First-principles data

Q: What does DFT (LDA) give for Cu2Ge3O8 (C2/m) (remark: not the ground state)?
A: The maximum site-projected spin moment is 0.611 Bohr magnetons.

Q: What does DFT-HSE06 give for the hafnium chromium zinc nitride Hf$_5$Cr$_3$Zn$_4$N$_4$ (#8)?
A: The maximum site-projected spin moment is 2.985 Bohr magnetons.

Task: estimate the DFT-PBEsol result for the SrCuO$_6$I (11$\bar{2}$0) surface (#149) (7.7 Å slab).
Answer: maximum site-projected spin moment 0.569 Bohr magnetons

Task: estimate the r2SCAN+D3(BJ)-ATM result for a neutral H vacancy (site 3 of 3) in LiH3NI (P21) (24-atom cell) (remark: doubtful: differences from other cells or methods may come from unequal k-meshes, smearings or other settings).
Answer: maximum site-projected spin moment 0.314 Bohr magnetons

Q: What does DFT-r2SCAN give for Cu2CoSiO5 (C2/m)?
A: The maximum site-projected spin moment is 2.650 Bohr magnetons.

Q: What does r2SCAN+rVV10 give for the lithium radium iron fluoride LiRaFeF$_6$ (#149)?
A: The maximum site-projected spin moment is 4.262 Bohr magnetons.

In experiments on Ba3LaRu2O9 (P63/mmc), the ordered moment is 1.4 μB (6-layer polytype, for Ru, 1.6 K, neutron powder diffraction).
Q: What does DFT-r2SCAN give for hexagonal perovskite Ba$_3$LaRu$_2$O$_9$?
A: The maximum site-projected spin moment is 0.885 Bohr magnetons.

Task: estimate the PBEsol+SOC result for BaIrSbO$_6$ (#149).
Answer: maximum site-projected spin moment 0.808 Bohr magnetons and magnitude of the largest atomic orbital magnetic moment 0.172 Bohr magnetons